First-principles data

LDA predicts that RuMoN2 (R-3m) (at a pressure of 8 GPa) has a density of states within about 0.2 eV of the Fermi energy of 0.654 states/eV per atom and a mean magnitude of the group velocity on the Fermi surface of 4.862 10⁵ m/s.
optB88-vdW gives a two-dimensional structure of hafnium silicon telluride (HfSiTe) (biaxial strain ε∥ = +0.5%) an energy relative to the unstrained structure of 0.637 meV per atom and an avg. in-plane σ2D (tension > 0) of 0.974 N/m.
PBE predicts that Sr3ZrMoO7 (I4mm) has a ρ_calc of 5.342 g/cc, an avg. NN distance rNN of 2.177 Å, a unit cell dimension a of 4.083 Å, a c lattice constant of 20.96 Å and an avg. NN distance at the Zr site (6 neighbors) of 2.068 Å.
TPSS gives Sn2SSe (R-3m) (ε_biax = -2% in the (10-10) plane) an atomic volume of 25.5 Å3/atom.
PBE+U predicts that CsMoMn3O9 (P-6c2) has a maximum local spin moment of 3.500 μ_B.
LDA gives InVS2Se2 (P3m1) a magnetization M of 0.11 Bohr magnetons per atom.
PBE gives Li3SeS2 (P4/mmm) (at 15 GPa) a unit cell dimension a of 2.769 Å, a c lattice constant of 10.13 Å, a ρ_calc of 3.504 g/cc, an avg. NN distance rNN of 2.535 Å, a min. Se–1NN distance of 2.730 Å and a largest Se–ligand distance in the first coordination shell of 2.769 Å.
PBE+U gives LiMn3Fe4O12 (Im-3) a unit cell dimension a of 7.458 Å.
PBE gives ScInAl2N4 (P4/mmm) (remark: doubtful) an average electron effective mass of 0.29 mₑ.
rev-vdW-DF2 gives NiZnO2 (R-3m) a heat of formation of -0.97 eV/atom.
LDA gives Y2GaIn2As (Amm2) (at a pressure of 1.5 GPa) an atomic volume of 21.3 Å3/atom.
PBE0@PBE predicts that Ag2KInF6 (Fm-3m) has a computed Eg^dir of 5.628 eV.
LDA gives CaAg2GeO4 (I-42m) a second-order elastic constant C33 of 112.3 GPa, a second-order elastic constant C44 of 7.70 GPa, a Poisson's ratio (Voigt–Reuss–Hill average) of 0.454, a longitudinal wave velocity of the polycrystalline aggregate of 4.681 km s⁻¹, a shear sound speed (polycrystalline) of 1.363 km s⁻¹ and a Debye temperature derived from elastic moduli of 189.1 K.
r2SCAN predicts that barium monogermanide (BaGe) (P63/mmc) (NiAs-type before relaxation) has an atomic volume of 38.1 Å3/atom. Measurements on BaGe (Cmcm) find a volume of 32.45 Å³/atom (diffraction).
PBEsol gives Ba2ZrTiO6 (P4/mmm) (uniaxial ε_[110] = -3%, ε⊥ = 0) an avg. NN distance rNN of 2.146 Å, a min. Ti–1NN distance of 1.903 Å and a largest Ti–ligand distance in the first coordination shell of 2.051 Å.
PBE predicts that NaLiS2 (P63/mmc) (ε_biax = +1.5% in the (0001) plane) has an atomic volume of 20.4 Å3/atom.